Computed values

(10-11)-oriented trigonal GST124 surface, slab thickness = 11.2 Å
functional: PBE
workfunction: 4.79 eV

GeSiO4 (P21), (001) surface, 7.0 Å film
functional: LDA
remark: doubtful: it includes the strain energy of another functional's geometry
surface energy per unit area: 1.80 J/m2

rhombohedral GaIn3O6 (#146)
functional: PBE+D3
E_f: -1.61 eV per atom

monoclinic Bi4Sb4Se6Te5S (#6)
functional: PBE+D3
me*: 0.24 m_0

(10-10)-oriented rhombohedral Ti3Nb3Bi2 surface (#155), slab thickness = 4.3 Å
functional: PBEsol
calculated E_gap: 0.00 eV

rhombohedral RuPdSi4 (#166)
functional: PET-OMat-S (machine-learned potential)
E_f: -0.28 eV per atom

(010)-oriented monoclinic TaVO5 surface (#11), slab thickness = 5.6 Å
functional: HSE06
ionisation energy: 7.97 eV

(100)-oriented orthorhombic CoNiAl2 surface (#51), slab thickness = 4.0 Å
functional: BLYP
DOS within ~0.2 eV of EF: 0.762 states/eV per atom

SnSb2Te4 (R-3m), sheet, 2 layers
functional: PBE
ionisation energy: 4.67 eV

orthorhombic Mg3B2O6 (#58)
functional: MACE-MPA-0 (machine-learned potential)
E_f: -2.80 eV per atom

(110)-oriented tetragonal SrCaPBr surface (#123), slab thickness = 6.1 Å
functional: PBEsol
surface energy per unit area: 0.33 J/m2

B3 zinc oxide
functional: PBEsol+D3(BJ)
K0: 157 GPa
observed: ZnO (zincite, P63mc): bulk modulus = 142.6 GPa (single crystal, 298 K, adiabatic, constant electric field)

orthorhombic CoFe (#38)
functional: EAM (force field)
average volume per atom: 11.4 Å³ per atom
observed: CoFe (Pm-3m): volume = 11.66 Å³/atom (diffraction)

(100)-oriented Ruddlesden-Popper rubidium tetrachlorocadmate surface, slab thickness = 5.2 Å
functional: PBEsol
CBM depth below vacuum: 2.83 eV

BiI3-type vanadium(III) bromide, sheet, 2L
functional: rev-vdW-DF2
workfunction: 5.73 eV

trigonal W2S3Se (#156), point defect V_W^0 (next to 6 S), 24-atom host supercell, chemical potentials taken from the elemental phases
functional: rev-vdW-DF2
remark: doubtful: it includes the strain energy of another functional's geometry
ΔEf: 6.12 eV